Crystal  Space group  System  Method  Result  measured
FePtF6  #148  -  r2SCAN+SOC  DOS near E_F (about ±0.2 eV) 0.289 states/eV per atom; max. atomic spin moment m_s 4.023 Bohr magnetons; maximum magnitude of the site-projected orbital moment 0.102 Bohr magnetons  -
Sn2S2SeTe  #156  in the unit cell of Ti2S2SeTe  vdW-DF3-opt2  DOS near E_F (about ±0.2 eV) 0.350 states/eV per atom  -
La3YSb4  #65  -  r2SCAN+rVV10  DOS near E_F (about ±0.2 eV) 0.089 states/eV per atom  -
Hf3CB2  I4/mmm  -  PBEsol  DOS near E_F (about ±0.2 eV) 0.406 states/eV per atom; modulus of rigidity (Hill average) 120.6 GPa; E_Hill 300.9 GPa; single-crystal elastic constant C11 343.6 GPa; single-crystal elastic constant C12 169.2 GPa; single-crystal elastic constant C13 77.06 GPa  -
hexagonal FeGe  P6/mmm  -1.5% biaxial strain in the (10-10) plane  r²SCAN  DOS near E_F (about ±0.2 eV) 0.538 states/eV per atom; spin polarization around the Fermi energy -0.15 %; max. atomic spin moment m_s 2.315 Bohr magnetons; strain-induced change in total energy 4.890 meV/atom; average in-plane normal stress (+ tensile, − compressive) -3.813 GPa  unstrained FeGe (P6/mmm): ordered moment 1.6 μB (single crystal, for Fe, 4.2 K, single-crystal neutron diffraction)
SrCuZn2In  #44  -  HSE06  DOS near E_F (about ±0.2 eV) 0.458 states/eV per atom  -
NbIrZn  P-6m2  -  HSE06  DOS near E_F (about ±0.2 eV) 0.531 states/eV per atom; mean magnitude of the group velocity on the Fermi surface 5.908 10⁵ m/s  -
VIrRh  #194  -  mBEEF  DOS near E_F (about ±0.2 eV) 0.733 states/eV per atom  -
MgPb3SnSe5  #160  in the unit cell of MgPb3SnS5  PBEsol  DOS near E_F (about ±0.2 eV) 0.037 states/eV per atom  -
RhNi2Zn3  #123  -  PBEsol  DOS near E_F (about ±0.2 eV) 0.348 states/eV per atom; modulus of rigidity (Hill average) 65.56 GPa; E_Hill 175.5 GPa; single-crystal elastic constant C11 210.6 GPa; single-crystal elastic constant C12 177.2 GPa; single-crystal elastic constant C13 151.7 GPa  -
Mo4B2SnGe  #187  -  HSEsol  DOS near E_F (about ±0.2 eV) 0.365 states/eV per atom  -
YZr2N3  #139  (001) in-plane biaxial strain of +0.5%  AM05  DOS near E_F (about ±0.2 eV) 0.269 states/eV per atom; strain-induced change in total energy 0.877 meV/atom; average in-plane normal stress (+ tensile, − compressive) 2.639 GPa  -
SiGe4C  #156  +2.25% strain along the [1-100] axis, no transverse cell relaxation  LDA+SOC  DOS near E_F (about ±0.2 eV) 0.085 states/eV per atom  -
La6LuScO2  #225  (001) in-plane biaxial strain of -0.5%  r2SCAN+D3(BJ)  DOS near E_F (about ±0.2 eV) 0.811 states/eV per atom; strain-induced change in total energy 0.455 meV/atom; average in-plane normal stress (+ tensile, − compressive) -0.521 GPa  -
CoNiTe2O2  #99  (001)-plane biaxial strain: +2.4%, cell clamped out of plane  PBEsol+SOC  DOS near E_F (about ±0.2 eV) 0.713 states/eV per atom; max. atomic spin moment m_s 0.506 Bohr magnetons; maximum magnitude of the site-projected orbital moment 0.080 Bohr magnetons  -
YGaSi2  #123  in the unit cell of YGaAl2  PBEsol+SOC  DOS near E_F (about ±0.2 eV) 0.377 states/eV per atom  -
Ru3CuAl2  #156  -  PBEsol  DOS near E_F (about ±0.2 eV) 0.892 states/eV per atom; modulus of rigidity (Hill average) 65.93 GPa; E_Hill 177.7 GPa; single-crystal elastic constant C11 339.9 GPa; single-crystal elastic constant C12 128.6 GPa; single-crystal elastic constant C13 114.3 GPa  -
Zr3Ga  #194  -  PBEsol  DOS near E_F (about ±0.2 eV) 0.880 states/eV per atom; modulus of rigidity (Hill average) 41.89 GPa; E_Hill 111.4 GPa; single-crystal elastic constant C11 158.5 GPa; single-crystal elastic constant C12 99.41 GPa; single-crystal elastic constant C13 68.70 GPa  -
ZrNbTi2N4  #25  in the unit cell of ZrNbW2N4  LDA  DOS near E_F (about ±0.2 eV) 0.517 states/eV per atom  -
Ta2Mo3  #166  in the unit cell of V2Mo3  HSE06  DOS near E_F (about ±0.2 eV) 0.368 states/eV per atom  -
YScGa2  #38  -  MS-B86bl  DOS near E_F (about ±0.2 eV) 0.797 states/eV per atom; mean magnitude of the group velocity on the Fermi surface 3.086 10⁵ m/s  -
C49 ZrSi2  -  -  HISS  DOS near E_F (about ±0.2 eV) 0.214 states/eV per atom  -
Zn2LaInSi  #107  in the unit cell of Mg2LaInSi  PBEsol  DOS near E_F (about ±0.2 eV) 0.579 states/eV per atom; isotropically averaged Drude plasma energy 4.355 eV; basal-plane Drude plasma energy ħω_p 4.137 eV; intraband plasma energy for polarisation parallel to the c axis 4.762 eV; orientationally averaged ρλ figure of merit 14.63 10⁻¹⁶ Ω m²; ab-plane ρ × λ 15.71 10⁻¹⁶ Ω m²  -
La2RhPd  #123  -  HSE12s  DOS near E_F (about ±0.2 eV) 0.556 states/eV per atom  -
Au2Pd  I4/mmm  -  r²SCAN  DOS near E_F (about ±0.2 eV) 0.270 states/eV per atom; mean magnitude of the group velocity on the Fermi surface 9.809 10⁵ m/s; isotropically averaged Drude plasma energy 6.637 eV; basal-plane Drude plasma energy ħω_p 6.328 eV; intraband plasma energy for polarisation parallel to the c axis 7.215 eV; orientationally averaged ρλ figure of merit 11.56 10⁻¹⁶ Ω m²  -
WNi3  #194  -  AM05  DOS near E_F (about ±0.2 eV) 0.947 states/eV per atom; energy relative to the I4/mmm phase 45.85 meV/atom  -
MoGe  #221  in the unit cell of MoSi  TM  DOS near E_F (about ±0.2 eV) 1.152 states/eV per atom  -
Ta2Al  I4/mmm  -  HSE06  DOS near E_F (about ±0.2 eV) 0.715 states/eV per atom; mean magnitude of the group velocity on the Fermi surface 4.027 10⁵ m/s  -
Y3PdAg2  #123  -  PBEsol  DOS near E_F (about ±0.2 eV) 0.720 states/eV per atom  -
MgSc2Hf  #123  -  PBEsol  DOS near E_F (about ±0.2 eV) 1.095 states/eV per atom; mean magnitude of the group velocity on the Fermi surface 2.104 10⁵ m/s; modulus of rigidity (Hill average) 36.27 GPa; E_Hill 90.98 GPa; single-crystal elastic constant C11 119.0 GPa; single-crystal elastic constant C12 21.82 GPa  -
Co5Al4Pb  P4/mmm  -  AM05  DOS near E_F (about ±0.2 eV) 0.556 states/eV per atom  -
Zr2SnN  R3m  -  PBEsol  DOS near E_F (about ±0.2 eV) 0.390 states/eV per atom; mean magnitude of the group velocity on the Fermi surface 6.162 10⁵ m/s; modulus of rigidity (Hill average) 78.10 GPa; E_Hill 200.1 GPa; single-crystal elastic constant C11 241.7 GPa; single-crystal elastic constant C12 105.2 GPa  -